compound & symmetry & theory & remark & result & lab value \\
\hline
K2TaNbO6 & R3m & DFT (r2SCAN) & with a line 96% as strong at 523 cm⁻¹ & strongest infrared line 156 cm⁻¹ & - \\
BaTaNbO6 & Pmc21 & DFT (r2SCAN) & - & strongest infrared line 161 cm⁻¹; strength of the strongest infrared line 3708 km/mol per formula unit; strength per volume of all the infrared lines 117.73 km/mol per Å³; share of the strongest infrared line in the strength of all 25 %; highest vibration at Γ, without the longitudinal shift 838 cm⁻¹ & - \\
γ-disodium molybdate & - & DFT (r2SCAN) & - & strongest infrared line 837 cm⁻¹; strength of the strongest infrared line 778 km/mol per formula unit; strength per volume of all the infrared lines 25.52 km/mol per Å³; share of the strongest infrared line in the strength of all 29 %; highest vibration at Γ, without the longitudinal shift 918 cm⁻¹ & Na2MoO4 (cubic spinel, Fd-3m): highest zone-centre phonon 888 cm⁻¹ (powder, 300 K, Raman spectroscopy) \\
BaIn2O4 & Fd-3m & DFT (PBEsol) & - & strongest infrared line 318 cm⁻¹; strength of the strongest infrared line 3396 km/mol per formula unit; strength per volume of all the infrared lines 39.06 km/mol per Å³; share of the strongest infrared line in the strength of all 78 %; highest vibration at Γ, without the longitudinal shift 579 cm⁻¹ & - \\
TaCsB$_{2}$O$_{6}$ & Cm & DFT (r2SCAN) & - & strongest infrared line 1329 cm⁻¹; strength of the strongest infrared line 4269 km/mol per formula unit; strength per volume of all the infrared lines 100.41 km/mol per Å³; share of the strongest infrared line in the strength of all 29 %; highest vibration at Γ, without the longitudinal shift 1379 cm⁻¹ & - \\
NaCoC$_{2}$O$_{6}$ & R-3 & DFT (PBEsol) & - & strongest infrared line 1361 cm⁻¹; strength of the strongest infrared line 8105 km/mol per formula unit; strength per volume of all the infrared lines 95.49 km/mol per Å³; share of the strongest infrared line in the strength of all 88 %; highest vibration at Γ, without the longitudinal shift 1416 cm⁻¹ & - \\
CsPd2H & Fd-3m & DFT (PBEsol) & - & strongest infrared line 1029 cm⁻¹; strength of the strongest infrared line 794 km/mol per formula unit; strength per volume of all the infrared lines 11.80 km/mol per Å³; share of the strongest infrared line in the strength of all 94 %; highest vibration at Γ, without the longitudinal shift 1144 cm⁻¹ & - \\
ULiNaO$_{4}$ & Pnma & DFT (r2SCAN) & with a line 99% as strong at 373 cm⁻¹ & strongest infrared line 417 cm⁻¹ & - \\
Ge2SiO6 & C2 & DFT (r2SCAN) & - & strongest infrared line 968 cm⁻¹; strength of the strongest infrared line 1376 km/mol per formula unit; strength per volume of all the infrared lines 51.67 km/mol per Å³; highest vibration at Γ, without the longitudinal shift 1049 cm⁻¹ & - \\